{"compound": "B20 nickel monosilicide", "space_group": "P2₁3, no. 198", "system": "(001) in-plane biaxial strain of -3%", "method": "MACE-MPA-0 (machine-learned potential)", "strain energy Es [meV atom⁻¹]": 16.81, "mean in-plane normal stress in the tension-positive convention [GPa]": -7.951}
{"compound": "Cd₂SiTe₄", "space_group": "I-42m, no. 121", "method": "r2SCAN+D4", "directionally averaged hole effective mass (harmonic mean) [m₀]": 0.516}
{"compound": "B1 yttrium(III) nitride", "system": "-1.5% [001] uniaxial strain", "method": "QSGW", "calculated Eg^dir [eV]": 1.779, "measured": "unstrained YN (Fm-3m): smallest direct gap = 1.45 eV (powder, optical absorption edge)"}
{"compound": "ZrCuIn", "space_group": "F-43m, no. 216", "system": "with the lattice vectors of ZrAuIn", "method": "DFT-LDA", "lowest ω_opt(Γ) (< 0 if imaginary) [1/cm]": 139.6}
{"compound": "Pt₂SSeTe₂", "space_group": "R3m, no. 160", "method": "DFT (PBEsol)", "DOS near EF (about ±0.2 eV) [states/eV per atom]": 0.660}
{"compound": "KHI₂", "space_group": "R-3m, no. 166", "method": "vdW-DF2", "remark": "doubtful: it relaxed to a cell whose proportions differ from the given one's by over 8%; without LO-TO splitting", "highest Γ-point phonon frequency [1/cm]": 680}
{"compound": "HfZrSi₂As₂", "space_group": "P4mm, no. 99", "system": "with the lattice vectors of HfZrGe₂As₂", "method": "LAK", "remark": "doubtful", "DOS near EF (about ±0.2 eV) [states/eV per atom]": 0.334}
{"compound": "Ru2NiAl3", "space_group": "P4/mmm", "method": "DFT (PBEsol)", "formation enthalpy [eV atom⁻¹]": -0.67}
{"compound": "K3SbTe3", "space_group": "R3m", "method": "MACE-MPA-0 (machine-learned potential)", "remark": "without LO-TO splitting", "highest Γ-point phonon frequency [1/cm]": 155}
{"compound": "dipotassium tetrabromopalladate (K₂PdBr₄)", "space_group": "I4/mmm, no. 139", "method": "DFT (PBEsol)", "calculated Eg^dir [eV]": 1.341, "measured": "K2PdBr4 (P4/mmm): optical gap = 1.82 eV (single crystal, 8 K, optical absorption)"}
{"compound": "Mg6SSe5", "space_group": "C2/m", "method": "DFT (PBEsol)", "bulk modulus K [GPa]": 67}
{"compound": "AgIn3Ga2S4Se4", "space_group": "P-4", "method": "PBEsol+D3", "remark": "doubtful: it includes the strain energy of another functional's geometry", "excess enthalpy over a mechanical mixture of P-42m AgIn₅S₄Se₄ and P-42m AgGa₅S₄Se₄ [meV atom⁻¹]": -1.689}
{"compound": "FrIBrCl", "space_group": "R3m", "method": "HSEsol", "calculated Eg [eV]": 3.01}
{"compound": "VFePt2", "space_group": "P4/mmm", "method": "rev-vdW-DF2+SOC", "remark": "doubtful", "net magnetic moment μ [μB/atom]": 0.23}
{"compound": "Co₂HfGa", "space_group": "P4/mmm, no. 123", "system": "(001) in-plane biaxial strain of +3%", "method": "BLYP", "DOS near EF (about ±0.2 eV) [states/eV per atom]": 0.718, "⟨vF⟩ [10⁵ m/s]": 2.775, "DOS spin polarization near EF [%]": 19.17, "largest single-site spin moment (m_max) [μ_B]": 0.256}
{"compound": "Zn₂Si", "space_group": "Fm-3m, no. 225", "method": "HSE06 hybrid DFT", "maximum phonon frequency at Γ (simulation cell) [1/cm]": 305.3}
{"compound": "AuInS₂", "space_group": "Pmn2₁, no. 31", "system": "with the lattice vectors of AgInS₂", "method": "HSE06 hybrid DFT", "calculated Eg [eV]": 0.00}
{"compound": "La₆Cu₃Ni", "space_group": "Amm2, no. 38", "system": "+1% [010] uniaxial strain", "method": "HSE12s+SOC", "calculated Eg [eV]": 0.00}
{"compound": "Cs₂O₈IBr", "space_group": "I-4m2, no. 119", "method": "SevenNet-0+D3(BJ) (machine-learned potential)", "formation enthalpy [eV atom⁻¹]": -0.71}
{"compound": "Y2RuAl", "space_group": "P4/mmm", "method": "r2SCAN meta-GGA", "bulk resistivity at room temperature [μΩ·cm]": 17.5}
{"compound": "ceria (ceric oxide)", "method": "DFT (PBEsol)", "remark": "without LO-TO splitting", "highest Γ-point phonon frequency [1/cm]": 435, "measured": "highest zone-centre phonon = 465 cm⁻¹ (fluorite)"}
{"compound": "Ag2ZnSiSe4", "space_group": "I-4", "method": "HSE06 hybrid DFT", "calculated Eg [eV]": 2.00}
{"compound": "BaCaIn₂Al₂Te₈", "space_group": "P422, no. 89", "system": "(001) in-plane biaxial strain of -1%", "method": "DFT (PBEsol)", "calculated Eg [eV]": 0.55}
{"compound": "TaNb₂B₆", "space_group": "R-3m, no. 166", "method": "rSCAN", "formation enthalpy [eV atom⁻¹]": -0.75}